DFT results

Task: estimate the rev-vdW-DF2 result for CdI2-type SiS2 (P-3m1).
Answer: volume 18.2 Å³ per atom
Experimentally, SiS2 (I-42d) has a volume of 21.34 Å³/atom (diffraction).

Task: estimate the WC result for LaScAs (P4/nmm).
Answer: volume 24.3 Å³ per atom